Calculated properties

Meep, on r2SCAN gives BaMg₂Sn₂ (space group P4/nmm) a wire-grid polarizer extinction ratio at 193 nm of 5.5 dB and a transmission of the wire grid at 193 nm of 25 %. DFT-r2SCAN predicts that ScZrTi₂As₂ (space group I4mm) has an enthalpy of formation of -1.11 eV/atom. When CuGaSe2 (I-42d) is measured, the volume is 21.76 Å³/atom (293 K, diffraction). DFT-r2SCAN predicts that chalcopyrite copper gallium diselenide (space group I-42d) has a cell volume per atom of 21.8 Å3/atom. DFT-r2SCAN predicts that CsRh4Sb12 (space group Im-3) has a net spin moment of 0.00 μB/atom.